Calculated properties

According to DFT-LDA, rutile ruthenium oxide has a density of states within about 0.2 eV of the Fermi level of 0.567 states/eV per atom. As measured, PtAl (P213) at ambient pressure has a band gap of 0 eV (a metal, no gap). According to GGA-PBEsol, FeSi-type PtAl (at p = 1.5 GPa) has a calculated band gap of 0.00 eV. As measured, AlCu (C2/m) has a formation enthalpy of -9.8 kcal/mol (298 K). At the GGA-PBE level, AlCu (P-6m2) shows an energy of formation of -0.14 eV per atom. According to SevenNet-0 (machine-learned potential), tetragonal HfZrCSi (P4/mmm, #123) has an energy of formation of -0.33 eV per atom. At the GGA-PBE level, hexagonal Ta2WCN2 (P-6m2, #187) shows a density of states within about 0.2 eV of the Fermi level of 0.269 states/eV per atom. According to GGA-PBE, trigonal InAlP2 (P3m1, #156) (remark: doubtful) has a mean electron mass of 0.14 electron masses. At the TASK level, antiperovskite Ca3NSb (uniaxial [001] strain of -1.6%) shows a hole mass (harmonic mean over directions) of 0.292 m_e. At the r²SCAN level, trigonal NiRhAl (P3m1, #156) shows a resistivity times mean free path, ρλ (mean over directions) of 9.026 10⁻¹⁶ Ω m², a resistivity times mean free path, ρλ (in the basal plane) of 7.201 10⁻¹⁶ Ω m², a resistivity times mean free path, ρλ (along c) of 18.30 10⁻¹⁶ Ω m², a Poisson's ratio (Hill average) of 0.304, a longitudinal speed of sound in a polycrystal of 6.185 km/s and a transverse speed of sound in a polycrystal of 3.284 km/s.